First-principles data

crystal & symmetry & system & theory & remark & result & lab value \\
\hline
FeB-type YPt (001) & - & 11.0 Å thick & DFT (PBEsol) & - & mean nearest-neighbour distance 2.803 Å; separation of the film's two opposite outermost atomic planes 9.723 Å; minimum interatomic distance 2.739 Å & - \\
Sr2CuO3 & Immm & (001) surface, 18.8 Å film & optB86b-vdW & doubtful & near-Fermi-level density of states (DOS, window half-width ≈ 0.2 eV) 0.115 states/eV per atom & - \\
Si5C & P-6m2 & neutral Si vacancy (site 1 of 5), 36-atom cell & GFN1-xTB (tight binding) & - & near-Fermi-level density of states (DOS, window half-width ≈ 0.4 eV) 0.371 states/eV per atom & - \\
Ti$_{2}$TaNbV$_{2}$N$_{6}$ & C2 & - & DFT (PBEsol) & - & formation energy from the elements -1.44 eV atom⁻¹ & - \\
Hf$_{5}$C$_{3}$N$_{2}$ & R-3m & neutral vacant carbon site (Va$_{C}$) (site 2 of 2), calculated in a cell of 30 atoms & DFT (r2SCAN) & doubtful: the average over energy may be far from the value at the Fermi level itself, and can even change the other way & near-Fermi-level density of states (DOS, window half-width ≈ 0.4 eV) 0.241 states/eV per atom & - \\
Li3CrO4 & Pmn21 & - & r²SCANh & - & calculated largest energy gap near the Fermi level 2.042 eV; calculated occupied-unoccupied gap 1.395 eV; largest local spin magnetic moment μ$_{spin}$ 0.977 μ_B & - \\
rock-salt hafnium monocarbide (110) & Fm-3m & 14.5 Å thick & DFT (PBE) & - & near-Fermi-level density of states (DOS, window half-width ≈ 0.2 eV) 0.304 states/eV per atom & - \\
Ag$_{5}$NiSn$_{2}$ & Pmm2 & - & PW91 & - & formation energy from the elements 0.07 eV atom⁻¹ & - \\
Ni$_{2}$In$_{3}$ & P-3m1 & - & MACE-MPA-0 (machine-learned potential) & - & mean atomic volume 18.3 Å³/atom & volume 17.65 Å³/atom (diffraction) \\
GaSbTe$_{3}$ & R3m & free-standing 2D crystal, 1 layer thick & PBE+D3(BJ) & - & cleavage energy E$_{cl}$ 0.50 J/m2 & - \\
epsilon-Ti2N & P42/mnm & - & optB86b-vdW & doubtful: it includes the strain energy of another functional's geometry & formation energy from the elements -1.46 eV atom⁻¹ & formation enthalpy -397.4 kJ/mol (handbook value quoted as experimental) \\
ZrNiSi2 & Pmn21 & (100) surface, 7.7 Å film & optB86b-vdW & - & WF 4.17 eV & - \\
cadmium silicon arsenide (11-20) & R3m & 8.2 Å thick & MACE-MPA-0 (machine-learned potential) & - & surface energy per unit area 0.22 J/m2 & - \\
barium manganate(V) & R-3m & neutral vacant oxygen site (Va$_{O}$) (5-fold site), calculated in a cell of 26 atoms & DFT (PBEsol) & - & net spin magnetic moment per cell 10 μ_B & - \\
ZnBi (001) & Pbca & 8.3 Å thick & DFT (PBEsol) & - & ionization energy 4.13 eV & - \\
zirconium mononitride & - & (10-10) surface slab, ~8 Å thick & rev-vdW-DF2 & - & near-Fermi-level density of states (DOS, window half-width ≈ 0.2 eV) 0.389 states/eV per atom & - \\
ferroelectric lithium tantalate (11-20) & R3c & 5.1 Å thick & RPBE & - & electron affinity χ 2.20 eV & - \\
D022 VAl3 & I4/mmm & (100) surface, 5.6 Å film & DFT (r2SCAN) & doubtful: it includes the strain energy of another functional's geometry & surface energy per unit area 2.04 J/m2 & - \\
LiSi$_{2}$N$_{3}$ (110) & Cmc2$_{1}$ & 4.6 Å thick & PET-OMAD-S (machine-learned potential) & - & surface energy per unit area 1.74 J/m2 & - \\
Fe$_{2}$NiNO (110) & I4mm & 7.9 Å thick & DFT (PBE) & - & mean nearest-neighbour distance 1.940 Å; separation of the film's two opposite outermost atomic planes 6.237 Å; minimum interatomic distance 1.881 Å & - \\
Li$_{4}$AlTaO$_{6}$ (010) & Amm2 & 5.2 Å thick & DFT (PBEsol) & - & ionization energy 5.14 eV & - \\
Heusler ScCu$_{2}$In (110) & - & 8.9 Å thick & DFT (PBE) & - & WF 3.96 eV & - \\
Li$_{2}$TaNbO$_{6}$ & R3 & hafnium-for-niobium substitution (Hf$_{Nb}$), site fraction 1/4 & DFT (PBE) & - & calculated largest energy gap near the Fermi level 3.450 eV; calculated occupied-unoccupied gap 0.000 eV & - \\
Al$_{2}$AsSb (11-20) & R3m & 6.3 Å thick & optB88-vdW & doubtful: the gap is so narrow that the bands may be crossed or inverted & calculated VBM–CBM gap 0.14 eV & - \\